Task: estimate the PET-OMat-S (machine-learned potential) result for Cs<sub>2</sub>NaScCl<sub>6</sub> [No. 123] (P = 8 GPa).
Answer: mean atomic volume 24 Å³ per atom

Task: estimate the GGA-PBE result for ZrSn<sub>3</sub>S<sub>8</sub> [No. 166] (ε<sub>biax</sub> = +0.75% in the (0001) plane).
Answer: calculated VBM–CBM gap 0.7 eV

Q: What does MACE-MPA-0 (machine-learned potential) give for HfZrO<sub>4</sub> [No. 7] (ε<sub>biax</sub> = +1.5% in the (010) plane)?
A: The total energy per atom referenced to zero strain is 7.069 meV atom⁻¹ and the direction-averaged in-plane stress σ<sub>ip</sub> (positive for tension) is 6.506 GPa.

Q: What does PET-OMat-S (machine-learned potential) give for zinc-blende InP [F-43m] (+1% biaxial strain in the (001) plane)?
A: The lowest q = 0 optical phonon frequency ν<sub>opt</sub> (minus sign if imaginary) is 278.8 cm⁻¹.

Task: estimate the TPSS result for γ-TiH [No. 131] (+2.4% biaxial strain parallel to (001), zero out-of-plane strain).
Answer: electronic density of states near the Fermi level (within about 0.2 eV) 0.567 states/eV per atom and Fermi velocity averaged over the Fermi surface 2.556 10⁵ m/s

Q: What does r2SCAN meta-GGA give for Ge2CO6 [C2] (+4.5% shear strain between [010] and [100])?
A: The average electron effective mass is 0.52 m0.

Q: What does HSE06@PBE give for AlB<sub>2</sub>N<sub>3</sub> [No. 12] (P = 1 GPa)?
A: The calculated E<sub>g</sub> (direct) is 4.527 eV.

Q: What does Tersoff (force field) give for Ge<sub>5</sub>Si<sub>3</sub> [No. 156]?
A: The mean atomic volume is 22 Å³ per atom.

Task: estimate the SevenNet-0 (machine-learned potential) result for Cd<sub>3</sub>BeS<sub>3</sub>Se [No. 160] (shear strain of +1.5% between the [1-100] and [11-20] directions).
Answer: total energy per atom referenced to zero strain 0.370 meV atom⁻¹ and tangential stress 0.338 GPa

Task: estimate the MACE-MPA-0+D3(BJ) (machine-learned potential) result for ZrSnSe4 [P-3m1] (-2.4% biaxial strain in the (0001) plane).
Answer: mean atomic volume 24 Å³ per atom

Q: What does GGA-PBE give for NbW<sub>2</sub>Mo<sub>2</sub> [No. 69] (under uniaxial strain of +1% in the [100] direction)?
A: The calculated VBM–CBM gap is 0.0 eV.

Q: What does PBE+U give for Mn2FeTa2O8 [C2/c]?
A: The mean atomic volume is 12 Å³ per atom.

Task: estimate the PET-MAD-S 1.6 (machine-learned potential) result for Mo<sub>4</sub>Ge<sub>3</sub>Sn [No. 160].
Answer: bulk elastic modulus 127 GPa

Task: estimate the revPBE+D3(BJ)+U result for a sheet of SnCuO<sub>2</sub> (+2.4% in-plane uniaxial strain perpendicular to the shortest lattice vector) (remark: doubtful).
Answer: electronic density of states near the Fermi level (within about 0.2 eV) 0.340 states/eV per atom

Q: What does GGA-PBE give for InGaTe<sub>2</sub> [No. 23] (ε<sub>biax</sub> = +2% in the (100) plane)?
A: The mean atomic volume is 32 Å³ per atom.

Task: estimate the rev-vdW-DF2 result for rhombohedral graphite (C) [No. 166] (initial space group C2/m).
Answer: total energy with respect to the R-3m structure 0.00 meV atom⁻¹

Task: estimate the MACE-MPA-0 (machine-learned potential) result for LuBiSc2O6 [R32].
Answer: lowest q = 0 optical phonon frequency ν<sub>opt</sub> (minus sign if imaginary) -163.6 cm⁻¹

Q: What does GGA-PBEsol give for wurtzite LiBr?
A: The lowest q = 0 optical phonon frequency ν<sub>opt</sub> (minus sign if imaginary) is 42.63 cm⁻¹.

Task: estimate the r2SCAN meta-GGA result for Fe<sub>4</sub>V<sub>2</sub>O<sub>9</sub> [No. 14].
Answer: maximum site-projected spin moment 4.020 μB

Q: What does GGA-PBEsol give for Sr2ZrNbO6 [P4/m]?
A: The calculated VBM–CBM gap is 0.0 eV.

Task: estimate the r2SCAN meta-GGA result for InAlPSb [No. 156] (ε<sub>biax</sub> = -0.8% in the (10-10) plane).
Answer: calculated VBM–CBM gap 0.0 eV

Task: estimate the PBE0@PBE result for anatase HfO<sub>2</sub>.
Answer: calculated VBM–CBM gap 7.0 eV
In the lab, HfO2 (phase not stated) shows a band gap of 5.6 eV.

Task: estimate the GGA-PBEsol result for BaSrHfTiO<sub>6</sub> [No. 47] (under uniaxial strain of -1% in the [001] direction).
Answer: a 4.060 Å, b lattice parameter 5.706 Å, unit-cell parameter c 5.634 Å, volumetric mass density 6.963 g/cm^3, average nearest-neighbour interatomic distance 2.146 Å and shortest O–X distance (X in the first shell) 1.947 Å

Q: What does GFN1-xTB (tight binding) give for B1 AgCl?
A: The calculated E<sub>g</sub> (direct) is 3.131 eV.
In experiments on it, the smallest direct gap is 5.1 eV (roughly, at an unstated temperature, from the absorption edge).

Task: estimate the MACE-MPA-0 (machine-learned potential) result for B2 CoAl (under uniaxial strain of +1% in the [111] direction).
Answer: lowest q = 0 optical phonon frequency ν<sub>opt</sub> (minus sign if imaginary) 274.2 cm⁻¹

Task: estimate the RPBE result for Hf<sub>2</sub>ZrTiSi<sub>4</sub> [No. 6] (+1.6% biaxial strain parallel to (010), zero out-of-plane strain).
Answer: electronic density of states near the Fermi level (within about 0.2 eV) 0.281 states/eV per atom

Q: What does PBE+U give for RbCu<sub>2</sub>FeF<sub>6</sub> [No. 225]?
A: The formation energy per atom is -1.7 eV atom⁻¹.

Task: estimate the DFT-LDA result for B11 ZrAg.
Answer: bulk elastic modulus 137 GPa

Task: estimate the rev-vdW-DF2 result for BN [P-6m2] (+1.5% uniaxial strain along [11-20]).
Answer: mean transverse strain ε<sub>trans</sub> -0.156 %

Task: estimate the PBE+D3(BJ) result for NiNb<sub>2</sub>S<sub>5</sub> [No. 63] (ε<sub>biax</sub> = -0.75% in the (010) plane).
Answer: mean atomic volume 19 Å³ per atom

Q: What does DFT-LDA give for TaWCrC [P-3m1] (P-3m1 order with 17% unlike pairs)?
A: The formation energy per atom is 0.1 eV atom⁻¹.

Q: What does PET-MAD-S 1.6 (machine-learned potential) give for SnGeO<sub>4</sub> [No. 65] (ε<sub>biax</sub> = -0.5% in the (001) plane) (remark: without LO-TO splitting)?
A: The maximum zone-center phonon frequency (no LO-TO splitting) is 812 cm⁻¹.